First-principles data

| compound | symmetry | case | lab value | method | remark | result |
|---|---|---|---|---|---|---|
| B2 FeAl | - | +0.8% biaxial strain parallel to (111) | - | HSE06 | - | magnetic moment 1.16 μB/atom |
| Zn2AlNS2 | Cmc21 | - | - | SevenNet-0+D3(BJ) (machine-learned potential) | - | bulk modulus 93 GPa |
| Y6Ru4ZnCd | P4/mmm | -2.25% uniaxial strain along [001] | - | PET-MAD-S 1.6 (machine-learned potential) | - | energy relative to the unstrained cell 2.916 meV/atom; uniaxial stress, positive in tension -2.042 GPa |
| anti-Ruddlesden–Popper Ca4Bi2O | - | under uniaxial strain of +1.5% in the [100] direction | - | HSE06 | - | calculated smallest direct gap 1.744 eV; hole mass (harmonic mean over directions) 0.220 m_e; energy relative to the unstrained cell 1.468 meV/atom; uniaxial stress, positive in tension 1.224 GPa |
| 1T-PtS2 | P-3m1 | sheared by +1.12% between the [1-100] and [0001] axes | - | r2SCAN+D3(BJ)-ATM | - | energy relative to the unstrained cell 0.147 meV/atom; shear stress 0.219 GPa |
| In2SnS5 | P1 | - | - | AM05 | - | electron effective mass 0.30 m_e |
| CaMnF6 | C2/m | - | - | PET-OMat-S+D3(BJ) (machine-learned potential) | without LO-TO splitting | highest zone-center phonon 600 cm-1 |
| BeZnSeTe | R3m | - | - | PBEsol | - | hole mass (harmonic mean over directions) 0.271 m_e |
| Al3B5N6Sb2 | Pm | - | - | rev-vdW-DF2 | - | volume 13.0 Å³/atom |
| Cs2FeBrF6 | I4/mmm | under uniaxial strain of +2.4% in the [110] direction | - | LDA+U | - | largest spin moment on one atom 4.153 μB; energy relative to the unstrained cell 1.899 meV/atom; uniaxial stress, positive in tension 1.311 GPa |
| C6H6BIO2 | P-1 | P = 0.5 GPa | C6H6BIO2 (P-1) at ambient pressure: volume = 12.37 Å³/atom (193 K, diffraction) | r2SCAN+D3(BJ) | - | volume 11.2 Å³/atom |
| Ti4CrN5 | R-3m | - | - | PET-OMat-S (machine-learned potential) | without LO-TO splitting | highest zone-center phonon 563 cm-1 |
| pyrochlore Bi2Sn2O7 | Fd-3m | +2% biaxial strain parallel to (110) | - | r2SCAN | doubtful | hole mass (harmonic mean over directions) 3.095 m_e |
| SrPb2As2 | P-3m1 | with the lattice vectors of SrCa2As2 | - | SevenNet-0 (machine-learned potential) | - | elastic constant C11 30.62 GPa; elastic constant C12 26.95 GPa; elastic constant C13 37.65 GPa; elastic constant C33 42.00 GPa; elastic constant C44 10.13 GPa |
| AgTiSnS4 | Imma | +2% uniaxial strain along [001] | - | r2SCAN | - | volume 21.4 Å³/atom |
| Ru4NiAl5 | C2/m | - | - | SevenNet-l3i5 (machine-learned potential) | - | formation energy -0.72 eV/atom |